{"compound": "TiSnO4", "space_group": "I-4m2", "system": "+3% biaxial strain in the (001) plane", "method": "r2SCAN meta-GGA", "cell volume per atom [Å^3/atom]": 13}
{"compound": "HfTiGe2Te2", "space_group": "P4mm", "method": "DFT (PBEsol)", "cell volume per atom [Å^3/atom]": 20}
{"compound": "Si4Ge3Sn", "space_group": "R3m", "method": "HSE12", "cell volume per atom [Å^3/atom]": 23}
{"compound": "BeCu2Cl4", "space_group": "I-42m", "system": "at 16 GPa", "method": "DFT (PBEsol)", "cell volume per atom [Å^3/atom]": 15}
{"compound": "Ca2ZrSnN4", "space_group": "P2/m", "system": "at 2 GPa", "method": "DFT (PBEsol)", "cell volume per atom [Å^3/atom]": 13}
{"compound": "MnAlH6", "space_group": "R-3", "method": "PET-OMat-S (machine-learned potential)", "cell volume per atom [Å^3/atom]": 8}
{"compound": "B2 PdIn", "method": "M06-SX", "cell volume per atom [Å^3/atom]": 18}
{"compound": "Pt2InF8", "space_group": "C2/m", "system": "+3% biaxial strain in the (010) plane", "method": "r²SCAN+SOC", "cell volume per atom [Å^3/atom]": 16}
{"compound": "TaZrC2", "space_group": "P-6", "method": "PET-MAD-S 1.6 (machine-learned potential)", "cell volume per atom [Å^3/atom]": 13}
{"compound": "Ag2Al2SSe3", "space_group": "C2", "system": "+3.6% uniaxial strain along [100]", "method": "r²SCAN+rVV10", "cell volume per atom [Å^3/atom]": 23}
{"compound": "Mg2OS", "space_group": "Pmmn", "system": "at 2 GPa", "method": "r2SCAN meta-GGA", "cell volume per atom [Å^3/atom]": 14}
{"compound": "LaNi4Si", "space_group": "Cmmm", "method": "DFT (PBEsol)", "cell volume per atom [Å^3/atom]": 14}
{"compound": "Te5Se", "space_group": "P1", "method": "DFT (PBEsol)", "cell volume per atom [Å^3/atom]": 31}
{"compound": "stannite-type Cu2CdSiTe4", "method": "HSE06 hybrid DFT", "cell volume per atom [Å^3/atom]": 28}
{"compound": "Pd5Cu", "space_group": "P-62m", "method": "r2SCAN meta-GGA", "cell volume per atom [Å^3/atom]": 14}
{"compound": "silicon carbide (SiC)", "space_group": "I2_12_12_1", "method": "DFT (PBEsol)", "cell volume per atom [Å^3/atom]": 11, "observed": "SiC (24-layer polytype, R3m): volume = 10.37 Å³/atom (diffraction)"}
{"compound": "Ni4Au", "space_group": "C2/m", "method": "BEEF-vdW", "cell volume per atom [Å^3/atom]": 13}
{"compound": "LiTlCl2", "space_group": "Cmcm", "system": "-1.5% biaxial strain in the (010) plane", "method": "CHGNet 0.3.0 (machine-learned potential)", "cell volume per atom [Å^3/atom]": 27}
{"compound": "silicon monoselenide (SiSe)", "space_group": "Cmc2_1", "method": "rev-vdW-DF2", "cell volume per atom [Å^3/atom]": 24}
{"compound": "ZrTiPbO2", "space_group": "Cmcm", "method": "DFT (PBEsol)", "cell volume per atom [Å^3/atom]": 15}
{"compound": "Ta2VMo2", "space_group": "R-3m", "method": "DFT (PBEsol)", "cell volume per atom [Å^3/atom]": 16}
{"compound": "MgSb2", "space_group": "Immm", "method": "r2SCAN meta-GGA", "cell volume per atom [Å^3/atom]": 26}
{"compound": "BeZn2STe2", "space_group": "P6_3mc", "system": "+1.5% biaxial strain in the (11-20) plane", "method": "HSE06 hybrid DFT", "cell volume per atom [Å^3/atom]": 24}
{"compound": "SnGe3Se2Te2", "space_group": "Cm", "method": "HSE06 hybrid DFT", "cell volume per atom [Å^3/atom]": 27}